Calculated properties

compound & symmetry & case & functional & remark & result & measured \\
\hline
orthorhombic Al$_2$In$_2$N$_3$P & #25 & under biaxial strain of +1.5% in the (001) plane & r²SCAN & - & lattice parameter a 3.476 Å; unit-cell parameter b 3.587 Å; unit cell dimension c 9.645 Å; crystallographic density D$_x$ 4.923 g/cm³; mean NN distance 2.058 Å; min. N–1NN distance 1.942 Å & - \\
In5AlP4As2 & P3m1 & -2% biaxial strain in the (0001) plane & r²SCAN & - & lattice parameter a 4.080 Å; unit cell dimension c 20.75 Å; crystallographic density D$_x$ 4.857 g/cm³; mean NN distance 2.501 Å; min. Al–1NN distance 2.368 Å; maximum distance from Al to its first-shell neighbors 2.483 Å & - \\
trigonal GeSi$_3$O$_8$ & #143 & - & r²SCAN & - & lattice parameter a 5.066 Å; unit cell dimension c 8.725 Å; crystallographic density D$_x$ 2.440 g/cm³; mean NN distance 1.618 Å; min. O–1NN distance 1.602 Å; maximum distance from O to its first-shell neighbors 1.733 Å & - \\
monoclinic NiPtGeSi & #6 & [010] axis strained uniaxially by +0.75% & GGA-PBE & - & lattice parameter a 4.989 Å; unit-cell parameter b 3.427 Å; unit cell dimension c 6.678 Å; crystallographic density D$_x$ 10.31 g/cm³; mean NN distance 2.422 Å; min. Pt–1NN distance 2.457 Å & - \\
hafnium vanadium selenide (Hf$_3$VSe$_8$) & - & freestanding sheet & GGA-PBEsol & doubtful & lattice parameter a 7.192 Å; mean NN distance 2.572 Å; thickness t measured between outermost atomic centres 3.258 Å & - \\
tetragonal barium strontium zirconium oxide (BaSrZr$_2$O$_6$) & #123 & - & LDA & - & lattice parameter a 4.112 Å; unit cell dimension c 8.221 Å; crystallographic density D$_x$ 6.015 g/cm³; mean NN distance 2.216 Å; min. Zr–1NN distance 2.027 Å; maximum distance from Zr to its first-shell neighbors 2.083 Å & - \\
rhombohedral scandium iron carbide (Sc$_2$Fe$_{17}$C$_3$) & #166 & [0001] axis strained uniaxially by +2.4% & GGA-PBEsol & - & lattice parameter a 8.254 Å; unit cell dimension c 12.58 Å; crystallographic density D$_x$ 7.219 g/cm³; mean NN distance 2.026 Å; min. Fe–1NN distance 1.815 Å; maximum distance from Fe to its first-shell neighbors 2.998 Å & - \\
tetragonal Ga$_5$PSb$_4$ & #123 & external pressure of 6 GPa & r²SCAN & - & lattice parameter a 3.498 Å; crystallographic density D$_x$ 7.248 g/cm³; mean NN distance 2.890 Å; maximum distance from Sb to its first-shell neighbors 3.498 Å; relative volume change -8.578 % & - \\
tetragonal NaC (sodium carbide) & #142 & under biaxial strain of +0.75% in the (001) plane & GGA-PBE & - & lattice parameter a 6.832 Å; unit cell dimension c 12.57 Å; crystallographic density D$_x$ 1.584 g/cm³; mean NN distance 1.944 Å; min. C–1NN distance 1.264 Å; maximum distance from C to its first-shell neighbors 1.264 Å & unstrained NaC (I41/acd): density = 1.58 g/cm³ (288 K); unstrained NaC (tetragonal, I41/acd): a = 6.756, c = 12.688 Å \\
4H-tin(IV) sulfide & - & under biaxial strain of +0.8% in the (0001) plane & PBE+D3(BJ) & - & lattice parameter a 3.698 Å; unit cell dimension c 11.58 Å; crystallographic density D$_x$ 4.428 g/cm³; mean NN distance 2.591 Å; min. S–1NN distance 2.590 Å; maximum distance from S to its first-shell neighbors 2.592 Å & unstrained SnS2 (berndtite, P-3m1): density = 4.5 g/cm³ (synthetic); unstrained SnS2 (berndtite-4H, P63mc): a = 3.65, c = 11.8 Å \\
rhombohedral scandium gallium oxide (ScGaO$_3$) & #155 & external pressure of 8 GPa & GGA-PBE & - & lattice parameter a 5.151 Å; unit cell dimension c 13.87 Å; crystallographic density D$_x$ 5.086 g/cm³; mean NN distance 1.989 Å; min. O–1NN distance 1.960 Å; maximum distance from O to its first-shell neighbors 2.196 Å & - \\
rhombohedral osmium silver sulfide (OsAgS$_3$) & #161 & under biaxial strain of +2% in the (0001) plane & GGA-PBE & - & lattice parameter a 6.419 Å; unit cell dimension c 15.36 Å; crystallographic density D$_x$ 7.166 g/cm³; mean NN distance 2.376 Å; min. Ag–1NN distance 2.515 Å; maximum distance from Ag to its first-shell neighbors 2.654 Å & - \\
monoclinic AgLaSTe & #14 & under biaxial strain of -1.6% in the (010) plane & GGA-PBE & - & lattice parameter a 6.608 Å; unit-cell parameter b 7.989 Å; unit cell dimension c 7.666 Å; crystallographic density D$_x$ 6.697 g/cm³; mean NN distance 2.675 Å; min. La–1NN distance 2.937 Å & - \\
monoclinic indium aluminum nitride (In$_3$AlN$_4$) & #6 & [100] axis strained uniaxially by -1% & r²SCAN & - & lattice parameter a 5.501 Å; unit-cell parameter b 3.427 Å; unit cell dimension c 5.989 Å; crystallographic density D$_x$ 6.286 g/cm³; mean NN distance 2.018 Å; min. In–1NN distance 2.116 Å & - \\
tetragonal HfSiS & #129 & - & GGA-PBEsol & - & lattice parameter a 3.495 Å; unit cell dimension c 7.935 Å; crystallographic density D$_x$ 8.179 g/cm³; mean NN distance 2.572 Å & a = 3.52, c = 8 Å (tetragonal PbFCl type) \\
monoclinic barium cobalt chromium fluoride (BaCoCrF$_7$) & #15 & - & PBE+U & - & lattice parameter a 9.509 Å; unit-cell parameter b 9.569 Å; unit cell dimension c 7.552 Å; β (conventional cell) 123.5 deg & - \\
tetragonal barium strontium niobium oxide (BaSrNb$_2$O$_6$) & #123 & - & r²SCAN & - & lattice parameter a 4.069 Å; unit cell dimension c 8.135 Å; crystallographic density D$_x$ 6.247 g/cm³; mean NN distance 2.193 Å; min. Nb–1NN distance 2.004 Å; maximum distance from Nb to its first-shell neighbors 2.064 Å & - \\
hexagonal Sc$_2$Ca$_2$CAs$_2$ & #187 & [0001] axis strained uniaxially by +3.6% & GGA-PBEsol & - & lattice parameter a 3.927 Å; unit cell dimension c 12.09 Å; crystallographic density D$_x$ 3.414 g/cm³; mean NN distance 2.593 Å; min. C–1NN distance 2.267 Å; maximum distance from C to its first-shell neighbors 2.622 Å & - \\
chalcopyrite copper indium telluride & - & under biaxial strain of +2.25% in the (110) plane & GGA-PBE & - & lattice parameter a 6.318 Å; unit cell dimension c 12.92 Å; crystallographic density D$_x$ 5.587 g/cm³; mean NN distance 2.690 Å; min. Te–1NN distance 2.628 Å; maximum distance from Te to its first-shell neighbors 2.901 Å & unstrained CuInTe2 (chalcopyrite, I-42d): a = 6.179, c = 12.365 Å (298 K), density = 6.1 g/cm³ \\
tetragonal lead zirconium tin oxide (Pb$_2$ZrSnO$_6$) & #99 & [001] axis strained uniaxially by -2.4% & GGA-PBEsol & - & lattice parameter a 5.832 Å; unit cell dimension c 4.087 Å; crystallographic density D$_x$ 8.605 g/cm³; mean NN distance 2.135 Å; min. Zr–1NN distance 1.974 Å; maximum distance from Zr to its first-shell neighbors 2.113 Å & - \\
MoTe$_2$ (molybdenum ditelluride) & - & freestanding sheet & GGA-PBE & - & lattice parameter a 3.470 Å; unit-cell parameter b 6.364 Å; mean NN distance 2.747 Å; thickness t measured between outermost atomic centres 4.139 Å; min. Mo–1NN distance 2.706 Å; maximum distance from Mo to its first-shell neighbors 2.887 Å & - \\
CdMnTe2 & P3m1 & at 1.5 GPa & GGA-PBEsol & - & lattice parameter a 4.455 Å; unit cell dimension c 7.219 Å; crystallographic density D$_x$ 5.654 g/cm³; mean NN distance 2.692 Å; average of the 4 shortest interatomic distances from the Mn site 2.678 Å & - \\
orthorhombic hafnium zirconium molybdenum oxide (Hf$_2$ZrMoO$_8$) & #38 & - & GGA-PBE & - & lattice parameter a 3.570 Å; unit-cell parameter b 7.165 Å; unit cell dimension c 10.28 Å; crystallographic density D$_x$ 8.492 g/cm³; mean NN distance 2.081 Å & - \\
BiSbSeTe2 & - & sheet, +3% uniaxial strain in its plane, at right angles to a shortest lattice vector & r²SCAN & - & lattice parameter a 4.235 Å; unit-cell parameter b 7.621 Å; mean NN distance 3.014 Å; thickness t measured between outermost atomic centres 7.090 Å; min. Sb–1NN distance 2.978 Å; maximum distance from Sb to its first-shell neighbors 3.109 Å & - \\
Zr2MnB10 & Pbam & - & GGA-PBE & - & lattice parameter a 5.417 Å; unit-cell parameter b 11.42 Å; unit cell dimension c 4.115 Å & - \\
monoclinic molybdenum iron aluminum germanide (Mo$_3$Fe$_3$AlGe) & #6 & under biaxial strain of +0.8% in the (010) plane & GGA-PBE & - & lattice parameter a 5.408 Å; unit-cell parameter b 4.384 Å; unit cell dimension c 5.460 Å; crystallographic density D$_x$ 8.173 g/cm³; mean NN distance 2.601 Å; min. Fe–1NN distance 2.541 Å & - \\
CdIn2S4 & C2 & - & r²SCAN & - & lattice parameter a 8.101 Å; unit-cell parameter b 11.16 Å; unit cell dimension c 5.728 Å; crystallographic density D$_x$ 4.262 g/cm³; mean NN distance 2.489 Å & CdIn2S4 (spinel, Fd-3m): density = 4.934 g/cm³ (calculated from X-ray cell) \\
tetragonal VO$_2$ (vanadium dioxide) & #87 & external pressure of 5 GPa & GGA-PBE & - & lattice parameter a 9.926 Å; unit cell dimension c 2.822 Å; crystallographic density D$_x$ 3.963 g/cm³; mean NN distance 1.832 Å; min. O–1NN distance 1.812 Å; maximum distance from O to its first-shell neighbors 2.072 Å & VO2 (VO2 (A_H), I4/m) at ambient pressure: a = 8.476, c = 3.824 Å; VO2 (monoclinic, P21/c) at ambient pressure: density = 4.65 g/cm³ (X-ray density) \\
orthorhombic intermetallic ZrVCo & #38 & - & GGA-PBE & - & lattice parameter a 8.052 Å; unit-cell parameter b 5.101 Å; unit cell dimension c 8.831 Å & - \\
monoclinic intermetallic TaCu & #12 & under biaxial strain of +2% in the (010) plane & GGA-PBE & - & lattice parameter a 12.80 Å; unit-cell parameter b 4.104 Å; unit cell dimension c 6.851 Å; crystallographic density D$_x$ 12.86 g/cm³; mean NN distance 2.541 Å; min. Cu–1NN distance 2.414 Å & - \\
rhombohedral Hg$_5$S$_3$SeTe & #160 & under biaxial strain of -1.5% in the (0001) plane & GGA-PBEsol & - & lattice parameter a 4.218 Å; unit cell dimension c 53.45 Å; crystallographic density D$_x$ 7.900 g/cm³; mean NN distance 2.579 Å; min. Hg–1NN distance 2.525 Å; maximum distance from Hg to its first-shell neighbors 2.808 Å & - \\
monoclinic GaInO$_3$ & - & under biaxial strain of +1.5% in the (010) plane & GGA-PBEsol & - & lattice parameter a 13.20 Å; unit-cell parameter b 3.201 Å; unit cell dimension c 6.110 Å; crystallographic density D$_x$ 6.113 g/cm³; mean NN distance 1.913 Å; min. Ga–1NN distance 1.842 Å & - \\